Crystal  Symmetry  System  Theory  Average volume per atom [Å³ per atom]  lab value
Y₇Rh₂Te₂  Imm2, No. 44  -  DFT (r2SCAN)  27.1  -
InSbTe₃  P2₁/m, No. 11  -  r²SCAN+rVV10  32.2  -
Sc₁₆Mg₁₆Al₃₂F  Fmmm, No. 69  no spin  DFT (r2SCAN)  18.5  -
HgBiP  P3m1, No. 156  -  r²SCAN+rVV10  25.7  -
Mg3Pt2Al  Fd-3m  -  DFT (r2SCAN)  17.2  volume 17.12 Å³/atom (diffraction)
Li₂Sr₂Zn₁₅  R3̄m, No. 166  -  DFT (r2SCAN)  16.7  -
Ba₂IrO₃  Immm, No. 71  -  DFT (r2SCAN)  17.4  -
LiCoMnO₄  Imma, No. 74  -  DFT (r2SCAN)  9.2  -
Sr₂Pt₃CuSi₄  P4̄m2, No. 115  -  DFT (r2SCAN)  18.1  -
Cu₆ZnGe  P6̄m2, No. 187  -  optB86b-vdW  12.3  -
YNb₂O₆  C2/m, No. 12  -  DFT (r2SCAN)  13.6  -
Sr2Zn5Si3  P4mm  -  DFT (r2SCAN)  19.1  -